{"compound": "MgTe", "space_group": "Fm-3m, #225", "method": "DFT (r2SCAN)", "static dielectric constant": 23.2, "measured": "MgTe (β, wurtzite, P63mc): static permittivity 6.1"}
{"compound": "zincblende BP", "system": "+2.25% biaxial strain in the (001) plane", "method": "r2SCAN+D3(BJ)-ATM", "static dielectric constant": 8.8, "measured": "unstrained BP (F-43m): static permittivity 11"}
{"compound": "TiO2", "space_group": "Pnma, #62", "method": "DFT (PBEsol)", "static dielectric constant": 13.1, "measured": "TiO2 (rutile, P42/mnm): static permittivity 173 (single crystal, along the principal crystal axis)"}
{"compound": "YScAlN3", "space_group": "P3m1, #156", "method": "DFT (r2SCAN)", "static dielectric constant": 38.8}
{"compound": "GeSiO4", "space_group": "I-4, #82", "system": "+1.5% biaxial strain in the (001) plane", "method": "DFT (PBE)", "static dielectric constant": 4.5}
{"compound": "BNO4", "space_group": "I-4, #82", "method": "DFT (PBEsol)", "static dielectric constant": 6.3}
{"compound": "CdCl2", "space_group": "R-3m, #166", "system": "+2% biaxial strain in the (0001) plane", "method": "PBE+D3(BJ)", "static dielectric constant": 7.3}
{"compound": "B1 LiCl", "system": "+2.4% biaxial strain in the (110) plane, other dimensions held", "method": "DFT (PBEsol)", "static dielectric constant": 14.4, "measured": "unstrained LiCl (Fm-3m): static permittivity 10.62"}